formula  symmetry  system  method  result  measured
Y₆OsI₁₀  P1̄  -  hybrid DFT (HSE06)  theoretical smallest valence-to-conduction band separation at the same k-point 0.74 eV  -
Na$_{3}$Fe$_{3}$TiO$_{8}$  #10  -  r2SCAN+U  theoretical density 4.04 g/cc; E$_{compound}$ − E$_{competing}$ phases 27 meV per atom  -
Cs$_{2}$AgCrCl$_{6}$  #166  -  DFT (r2SCAN)  net magnetic moment μ 0.00 μB/atom  -
vanadium monoarsenide  #63  -  DFT (r2SCAN)  theoretical density 6.39 g/cc; E$_{compound}$ − E$_{competing}$ phases -101 meV per atom; cohesive energy (E$_{coh}$) 4.43 eV/atom; density of states at the Fermi energy 0.29 per eV per atom  VAs (Pnma): density 6.28 g/cm³
CrOF  #131  -  r2SCAN+rVV10  cell volume per atom 11.7 Å³ per atom  -
Li$_{4}$CrCl$_{6}$F  #216  -  r2SCAN+U  enthalpy of formation -1.99 eV/atom  -
CsTl$_{2}$Br$_{2}$Cl  #139  -  DFT (r2SCAN)  theoretical density 5.21 g/cc; E$_{compound}$ − E$_{competing}$ phases 14 meV per atom; cohesive energy (E$_{coh}$) 2.85 eV/atom  -
Mn$_{2}$FeNbO$_{6}$  #146  -  r2SCAN+U  minimum of the donor d character at the valence band edge and the acceptor d character at the conduction band edge 7 %  -
TaI$_{4}$Br  #2  -  hybrid DFT (HSE06)  theoretical smallest valence-to-conduction band separation at the same k-point 1.88 eV  -
AlTaO4  F-43m  -  hybrid DFT (HSE06)  enthalpy of formation -2.99 eV/atom  -
LAH  #82  -  DFT (r2SCAN)  cell volume per atom 15.3 Å³ per atom  LiAlH4 (P21/c): volume 11.47 Å³/atom (diffraction)
LiCu$_{9}$Fe$_{10}$O$_{20}$  #10  -  r2SCAN+U  shear modulus G 49 GPa; Young's modulus 133 GPa  -
Gd$_{3}$Ir$_{2}$In$_{3}$Bi  #174  -  DFT (r2SCAN)  bulk modulus 93 GPa  -
BaMgMn$_{4}$As$_{4}$  #119  -  DFT (r2SCAN)  theoretical density 5.01 g/cc; cohesive energy (E$_{coh}$) 3.59 eV/atom  -
Li4WO5  P-1  -  r2SCANh  cell volume per atom 8.8 Å³ per atom  -
Li$_{13}$Ni$_{2}$N$_{4}$  #156  -  DFT (r2SCAN)  theoretical density 1.74 g/cc; E$_{compound}$ − E$_{competing}$ phases 32 meV per atom; cohesive energy (E$_{coh}$) 2.92 eV/atom; density of states at the Fermi energy 0.12 per eV per atom  -
HgPtF6  R-3  -  an optimally tuned hybrid (PBE-based, with a spin-orbit correction)  theoretical optimally tuned hybrid-functional separation between the lowest direct gap and the fundamental gap 0.08 eV  -
MnFeO$_{3}$(OH)  #3  -  r2SCAN+rVV10  cell volume per atom 8.4 Å³ per atom  -
CuSi$_{2}$O$_{5}$  #36  -  r2SCAN+rVV10  cell volume per atom 12.9 Å³ per atom  -
Y$_{2}$CoBr$_{2}$  #11  -  r2SCAN+rVV10  theoretical bandgap 0.00 eV  -
K₃PrS₃  R3c  gap: HSE06, wavelength: 589, thickness: 500  an independent-particle absorption spectrum (PBE, shifted to HSE06's gap)  ν$_{d}$ 12.4  -
MgCr2HfN4  P2/m  -  hybrid DFT (HSE06)  maximum atomic magnetic moment μ$_{max}$ 2.45 μB; magnetisation μ$_{0M}$ 0.00 T; energy by which FM order is favored over the best competing order -104 meV per magnetic atom  -
Mn$_{2}$F$_{7}$  #2  -  r2SCAN+U  net magnetic moment μ 0.78 μB/atom  -
UNpMnB6  Pbam  -  DFT (r2SCAN)  net magnetic moment μ 0.00 μB/atom  -
GdScIr4  F-43m  -  DFT (r2SCAN)  enthalpy of formation -0.80 eV/atom  -
Cu$_{2}$Mg$_{3}$Ni$_{2}$O$_{8}$  #12  -  DFT (r2SCAN)  enthalpy of formation -1.70 eV/atom  -
SrZrN$_{2}$  #166  -  r2SCAN+rVV10  bulk modulus 166 GPa  -
Sr2Pb(PO4)2  R3m  -  hybrid DFT (HSE06)  theoretical smallest valence-to-conduction band separation at the same k-point 5.95 eV  -
CuAl$_{4}$P$_{3}$S$_{2}$  #119  -  hybrid DFT (HSE06)  theoretical smallest valence-to-conduction band separation at the same k-point 2.12 eV  -
MnRh$_{2}$S$_{4}$  #227  -  DFT (r2SCAN)  theoretical bandgap 0.91 eV  -
NaCuNiF$_{6}$  #7  transition: Curie  PBE+U linear response, mean field  mean-field Curie temperature from linear-response theory 679 K  -
Zr$_{2}$V$_{3}$Sb  #194  -  DFT-PBE  enthalpy of formation -0.25 eV/atom  -